First-principles data

We ran GGA-PBEsol on ordered Mg0.25Cd0.5Zn0.25O (space group P3m1, #156) (+1.2% biaxial strain in the (10-10) plane) and found that its volume is 14.1 Å³/atom.
When MgAgZn2 (space group Fm-3m, #225) (at 8 GPa) is calculated with PBE+D3(BJ), the volume is 14.8 Å³/atom.
We ran PET-OMAD-S (machine-learned potential) on Sr3Ru2O5Br2 (space group I4/mmm, #139) (+3% biaxial strain in the (001) plane) and found that its volume is 16.7 Å³/atom.
Experiment gives LiO (P63/mmc) a volume of 8.37 Å³/atom (diffraction). We ran GGA-PBEsol on hexagonal LiO (space group P63/mmc) and found that its volume is 8.0 Å³/atom.
Measurements on Si (Fd-3m) find a volume of 20.02 Å³/atom (diffraction). We ran MACE-MPA-0 (machine-learned potential) on 2H-elemental silicon and found that its volume is 20.6 Å³/atom.
Experiment gives YZn (Pm-3m) a volume of 22.56 Å³/atom (diffraction). We ran optB88-vdW on B2 YZn (space group Pm-3m, #221) and found that its volume is 22.7 Å³/atom.
When Sc4YN5 (space group I4/mmm, #139) is calculated with BLYP, the volume is 12.6 Å³/atom.
Experimentally, unstrained HgV2P4O14 (P-1) has a volume of 12.29 Å³/atom (diffraction). We ran SevenNet-l3i5 (machine-learned potential) on HgV2P4O14 (space group P-1, #2) (-1% biaxial strain in the (010) plane) and found that its volume is 13.0 Å³/atom.
Experiment gives unstrained MnTiO3 (R-3) a volume of 10.89 Å³/atom (diffraction). When pyrophanite (MnTiO3) (space group R-3) (-3% biaxial strain in the (0001) plane) is calculated with GGA-PBEsol, the volume is 10.1 Å³/atom.
When Sr2HfTaO6 (space group C2/m, #12) is calculated with DFT-LDA, the volume is 12.8 Å³/atom.
We ran PET-OMat-S (machine-learned potential) on V3Fe3Sn2 (space group P-6m2, #187) (+1.5% uniaxial strain along [0001]) and found that its volume is 14.8 Å³/atom.
We ran rVV10 on W2MoS6 (space group P3m1) and found that its volume is 18.5 Å³/atom.